Computed values

Task: estimate the rev-vdW-DF2 result for orthorhombic N in C2221 (at 2 GPa).
Answer: volume 16.1 Å³ per atom

Task: estimate the r²SCAN result for hexagonal Au1 C1 Nb2 in P63/mmc ((11-20) plane strained biaxially by +1%).
Answer: lattice constant a 3.179 Å, lattice constant c 13.96 Å, density 10.83 g/cm³, mean distance to the nearest neighbour 2.366 Å, shortest distance from Nb to its first shell of neighbours 2.176 Å and longest distance from Nb to its first shell of neighbours 2.193 Å
In experiments on unstrained Au1 C1 Nb2 (P63/mmc), a = 3.175, c = 14.062 Å (powder, X-ray diffraction).

Q: What does r²SCAN give for monoclinic Pb7 Si1 Sn2 in Cm (at 2 GPa)?
A: The volume is 36.0 Å³ per atom.

Task: estimate the GGA-PBEsol result for hexagonal Pt1 Ru7 in P-6m2.
Answer: volume 13.5 Å³ per atom